First-principles data

| Crystal | Symmetry | Case | Method | Result | lab value |
|---|---|---|---|---|---|
| monoclinic C2H12Ga2N2 | P2_1/c | 2 GPa | r2SCAN+D3(BJ) | unit-cell edge length a 4.832 Å; b 6.913 Å; cell parameter along the c axis 9.805 Å; ρ 2.278 g/cm³; mean nearest-neighbour distance 1.225 Å; minimum first-shell coordination distance d_min of Ga 1.558 Å | - |
| triclinic C5H12Cl2N4OZn | P-1 | 6 GPa | r2SCAN+D3(BJ) | unit-cell edge length a 6.658 Å; b 7.592 Å; cell parameter along the c axis 8.442 Å; ρ 2.258 g/cm³; mean nearest-neighbour distance 1.236 Å; minimum first-shell coordination distance d_min of Zn 1.926 Å | C5H12Cl2N4OZn (P-1): a = 7.878, b = 7.895, c = 9.16 Å (single crystal, 100 K, single-crystal X-ray diffraction, on the paper's own axes) |
| tetragonal EuPtGe3 (europium platinum germanide) | I4mm | - | PBEsol | unit-cell edge length a 4.439 Å; cell parameter along the c axis 9.951 Å; ρ 9.571 g/cm³; mean nearest-neighbour distance 2.610 Å; minimum first-shell coordination distance d_min of Eu 3.257 Å; longest Eu bond length in the first coordination shell 3.480 Å | a = 4.463, c = 10.062 Å (293 K, Guinier powder XRD) |
| rhombohedral PAt3 | R-3 | biaxial ε_∥ = +0.75%, (0001) plane | rev-vdW-DF2 | unit-cell edge length a 7.230 Å; cell parameter along the c axis 20.10 Å; ρ 7.237 g/cm³ | - |
| Sr2Fe2OSe2F2 | I4/mmm | no spin | PBEsol | unit-cell edge length a 3.931 Å; cell parameter along the c axis 17.61 Å; ρ 6.088 g/cm³; mean nearest-neighbour distance 2.298 Å | - |
| Rh8CuNi | P4/mmm | at 16 GPa | r2SCAN | unit-cell edge length a 2.644 Å; cell parameter along the c axis 18.00 Å; ρ 12.48 g/cm³; mean nearest-neighbour distance 2.573 Å; minimum first-shell coordination distance d_min of Rh 2.507 Å; longest Rh bond length in the first coordination shell 2.647 Å | - |
| NiCu3Al | I4mm | - | r2SCAN | unit-cell edge length a 2.944 Å; cell parameter along the c axis 13.53 Å; ρ 7.827 g/cm³; mean nearest-neighbour distance 2.468 Å; minimum first-shell coordination distance d_min of Cu 2.456 Å; longest Cu bond length in the first coordination shell 2.944 Å | - |
| monoclinic ZrTa6C7 (zirconium tantalum carbide) | C2/m | biaxial ε_∥ = +2%, (001) plane | r2SCAN | unit-cell edge length a 14.14 Å; b 3.242 Å; cell parameter along the c axis 7.729 Å; ρ 12.79 g/cm³; mean nearest-neighbour distance 2.245 Å; minimum first-shell coordination distance d_min of Zr 2.310 Å | - |
| monoclinic ordered Mg0.5Zn0.5SnP2O8 | C2/m | biaxial ε_∥ = +1.5%, (001) plane | r2SCAN | unit-cell edge length a 15.34 Å; b 5.354 Å; cell parameter along the c axis 7.870 Å; ρ 4.173 g/cm³; mean nearest-neighbour distance 1.605 Å; minimum first-shell coordination distance d_min of O 1.486 Å | - |
| tetragonal CaFeSb2 (calcium iron antimonide) | P4/nmm | 2 GPa | PBEsol | unit-cell edge length a 4.236 Å; cell parameter along the c axis 9.747 Å; ρ 6.445 g/cm³; mean nearest-neighbour distance 2.801 Å; minimum first-shell coordination distance d_min of Ca 3.177 Å; longest Ca bond length in the first coordination shell 3.244 Å | - |
| orthorhombic W-Co-Ni compound WCoNi6 | Fmmm | - | PBEsol | unit-cell edge length a 4.979 Å; b 7.077 Å; cell parameter along the c axis 9.910 Å; ρ 11.32 g/cm³; mean nearest-neighbour distance 2.457 Å | - |
| tetragonal SmNiRuGe2 (samarium nickel ruthenium germanide) | I-4m2 | 4.5 GPa | PBEsol | unit-cell edge length a 3.976 Å; cell parameter along the c axis 10.39 Å; ρ 9.208 g/cm³; mean nearest-neighbour distance 2.520 Å; minimum first-shell coordination distance d_min of Sm 3.096 Å; longest Sm bond length in the first coordination shell 3.271 Å | - |
| monoclinic ordered AlSiTe0.5Se0.5 | P2/m | - | r2SCAN+rVV10 | unit-cell edge length a 6.735 Å; b 3.903 Å; cell parameter along the c axis 11.85 Å; ρ 3.455 g/cm³; mean nearest-neighbour distance 2.448 Å; β angle of the conventional unit cell 102.1 ° | - |
| wurtzite zinc telluride | - | - | HSE06 | unit-cell edge length a 4.334 Å; cell parameter along the c axis 7.128 Å; ρ 5.528 g/cm³; mean nearest-neighbour distance 2.659 Å; minimum first-shell coordination distance d_min of Te 2.659 Å; longest Te bond length in the first coordination shell 2.665 Å | a = 4.31, c = 7.09 Å (hexagonal high-temperature form, high-temperature form, above 430 C); ZnTe (sphalerite, F-43m): density 5.668 g/cm³ |
| hexagonal Ti-Co-Cu compound Ti3Co2Cu3 | P-62m | - | r2SCAN | unit-cell edge length a 6.547 Å; cell parameter along the c axis 2.854 Å; ρ 7.086 g/cm³; mean nearest-neighbour distance 2.463 Å | - |
| cubic La3Cu3Sb4 (lanthanum copper antimonide) | I-43d | 6 GPa | PBEsol | unit-cell edge length a 9.539 Å; ρ 8.376 g/cm³; mean nearest-neighbour distance 2.738 Å; minimum first-shell coordination distance d_min of Cu 2.659 Å; longest Cu bond length in the first coordination shell 2.921 Å; relative volume change -6.286 % | La3Cu3Sb4 (I-43d) at ambient pressure: a = 9.83 Å |